- Ba6N3Br2Cl (P-3m1): r2SCAN E_g (r2SCAN, no SOC) 1.24 eV
- PdThTe2 (P3m1): r2SCAN E_g (r2SCAN, no SOC) 0.96 eV
- Tl2KBSe3 (P2_1/m, no. 11): r2SCAN E_g (r2SCAN, no SOC) 1.32 eV
- C13H18O3 (P21): r2SCAN E_g (r2SCAN, no SOC) 4.64 eV
- Ag2BiAlS4 (silver bismuth aluminum sulfide) (Pmn2_1, no. 31): r2SCAN E_g (r2SCAN, no SOC) 1.45 eV
- CuScSnS4 (Imma): r2SCAN E_g (r2SCAN, no SOC) 0.23 eV
- Bi2Ag2O2SeS (P4mm, no. 99): r2SCAN E_g (r2SCAN, no SOC) 0.79 eV
- RbYCl4 (C2/c): r2SCAN E_g (r2SCAN, no SOC) 5.04 eV
- AuF (I41/amd): r2SCAN E_g (r2SCAN, no SOC) 0.76 eV
- Rb2CuVSe4 (Fddd): r2SCAN E_g (r2SCAN, no SOC) 1.20 eV
- SrCuAlTe3 (P21/m): r2SCAN E_g (r2SCAN, no SOC) 0.47 eV
- ZnScAlO4 (zinc scandium aluminum oxide) (Imma, no. 74): r2SCAN E_g (r2SCAN, no SOC) 4.05 eV
- CdRb2Cl2F2 (I4/mmm, no. 139): r2SCAN E_g (r2SCAN, no SOC) 4.51 eV
- LiMnO4·3H2O (P6_3mc, no. 186): r2SCAN E_g (r2SCAN, no SOC) 2.39 eV
- YInAs2O8 (I-4m2, no. 119): r2SCAN E_g (r2SCAN, no SOC) 3.35 eV
- RbN2H6F (C2/c, no. 15): r2SCAN E_g (r2SCAN, no SOC) 5.11 eV
- CaFe2O4-type Y2SrO4: r2SCAN E_g (r2SCAN, no SOC) 4.29 eV; vs measured: band gap 6.1 eV (vacuum-ultraviolet reflectance)
- Li3Y(BO3)2 (P21/c): r2SCAN E_g (r2SCAN, no SOC) 5.83 eV
- Te2Br (Pnma, no. 62): r2SCAN E_g (r2SCAN, no SOC) 0.48 eV; vs measured: Te2Br (phase not stated): band gap 0.6 eV (single crystal, electrical conductivity vs temperature)
- Na3Cd2SbO6 (C2/m): r2SCAN E_g (r2SCAN, no SOC) 2.18 eV
- C16H4N2S2F6 (P-1, no. 2): r2SCAN E_g (r2SCAN, no SOC) 2.35 eV
- Ca2Al(SO4)2ClF2·4H2O (I4/m, no. 87): r2SCAN E_g (r2SCAN, no SOC) 6.32 eV
- GaSeCl (Pnnm, no. 58): r2SCAN E_g (r2SCAN, no SOC) 3.14 eV
- CsCuTe (cesium copper telluride) (C2/m, no. 12): r2SCAN E_g (r2SCAN, no SOC) 1.17 eV
- ordered RhTeBr0.5Cl0.5 (Cm, no. 8): r2SCAN E_g (r2SCAN, no SOC) 0.82 eV
- La3AsTe6 (Cmc2_1, no. 36): r2SCAN E_g (r2SCAN, no SOC) 0.83 eV
- BaSrMgS3 (barium strontium magnesium sulfide) (Pnma, no. 62): r2SCAN E_g (r2SCAN, no SOC) 2.87 eV
- ZnHfF6 (zinc hafnium fluoride) (R-3, no. 148): r2SCAN E_g (r2SCAN, no SOC) 6.89 eV
- Cs2CaRuH6 (P-3m1): r2SCAN E_g (r2SCAN, no SOC) 1.57 eV
- BaLaAgSe3 (barium lanthanum silver selenide) (Pnma, no. 62): r2SCAN E_g (r2SCAN, no SOC) 1.65 eV
- SnNbF7 (tin niobium fluoride) (P2_1/m, no. 11): r2SCAN E_g (r2SCAN, no SOC) 3.51 eV
- NH4CsF2 (Pnma, no. 62): r2SCAN E_g (r2SCAN, no SOC) 6.46 eV